Simulation summary

PBE run on MgZn7O8 (Pm), -0.5% uniaxial strain along [001] finished: volume = 12 Å³ per atom
PET-OMat-S (machine-learned potential) run on SmCrGe₃ (No. 194) finished: volume = 19 Å³ per atom
MACE-MPA-0 (machine-learned potential) run on MgHg₂ZnO₄ (No. 47) finished: volume = 13 Å³ per atom
LDA run on fcc Au finished: volume = 17 Å³ per atom; vs lab value: volume = 16.96 Å³/atom (diffraction)
PBE run on IrCo₂ (No. 156) finished: volume = 12 Å³ per atom
PBEsol run on Al₄P₃As (No. 121), biaxially strained by -1% in the (001) plane finished: volume = 21 Å³ per atom
PBE run on W₃MoO₁₂ (No. 75) finished: volume = 14 Å³ per atom
PET-OMat-S (machine-learned potential) run on anatase-type SnO₂ finished: volume = 14 Å³ per atom; vs lab value: SnO2 (P42/mnm): volume = 11.91 Å³/atom (diffraction)
PBEsol run on InGaAl₂N₄ (No. 156), [1-100] axis strained uniaxially by -0.5% finished: volume = 12 Å³ per atom
r²SCAN+rVV10 run on GeBi₃SbTe₇ (No. 156) finished: volume = 33 Å³ per atom
EAM (force field) run on NiAg₃ (No. 65) finished: volume = 16 Å³ per atom
PBE run on KTaO3 (Pm-3m) finished: volume = 13 Å³ per atom; vs lab value: volume = 12.69 Å³/atom (298 K, diffraction)
PBEsol run on Hf2CoNiSi2 (R3m), +1% uniaxial strain along [0001] finished: volume = 16 Å³ per atom
PBEsol run on Ge2Ga2Te5 (P-3m1) finished: volume = 26 Å³ per atom
PBEsol run on fluorite-type MgH₂ finished: volume = 9 Å³ per atom; vs lab value: MgH2 (P42/mnm): volume = 10.27 Å³/atom (diffraction)
PBE run on Ta₂CSi (No. 59), at 12 GPa finished: volume = 13 Å³ per atom
MS2 run on wurtzite GaAs (P63mc), +3.6% uniaxial strain along [0001] finished: volume = 24 Å³ per atom; vs lab value: unstrained GaAs (F-43m): volume = 22.59 Å³/atom (diffraction)
PBE run on GdCo₂Ge₂ (No. 139) finished: volume = 16 Å³ per atom
PBE run on LuYO₃ (No. 156) finished: volume = 13 Å³ per atom
r2SCAN run on TiMoAl₄ (No. 38) finished: volume = 15 Å³ per atom
r²SCAN+rVV10 run on ReMoSe4 (Pmma), at 2 GPa finished: volume = 20 Å³ per atom
PBE run on D022 TiAl3 (I4/mmm) finished: volume = 16 Å³ per atom
PBE run on α-AlH₃, [0001] axis strained uniaxially by +1% finished: volume = 9 Å³ per atom; vs lab value: unstrained AlH3 (Pnnm): volume = 9.52 Å³/atom (293 K, diffraction)
SevenNet-l3i5 (machine-learned potential) run on Fe3Co (Cmmm), -1.5% uniaxial strain along [001] finished: volume = 11 Å³ per atom
MACE-MPA-0 (machine-learned potential) run on CaAg₂O₂ (No. 141) finished: volume = 16 Å³ per atom
PBE run on InGaAlN₃ (No. 156) finished: volume = 13 Å³ per atom
PET-OMAD-S (machine-learned potential) run on AuSbTe2 (R3m) finished: volume = 26 Å³ per atom
PBEsol run on Co (Fm-3m), spins ferromagnetic finished: volume = 10 Å³ per atom; vs lab value: Co (Fm-3m): volume = 11.17 Å³/atom (diffraction)
GFN1-xTB (tight binding) run on WSSe (No. 164), [1-100] axis strained uniaxially by +2.4% finished: volume = 18 Å³ per atom
PBEsol run on Fe₃Se₄ (No. 12), ↑↓↑↓ spin stacking of (010) planes finished: volume = 15 Å³ per atom; vs lab value: Fe3Se4 (C2/m): volume = 17.70 Å³/atom (diffraction)
PBE run on MoWO₅ (No. 107) finished: volume = 18 Å³ per atom
PET-OMat-S (machine-learned potential) run on Ge₃Sn₃N₈ (No. 166) finished: volume = 12 Å³ per atom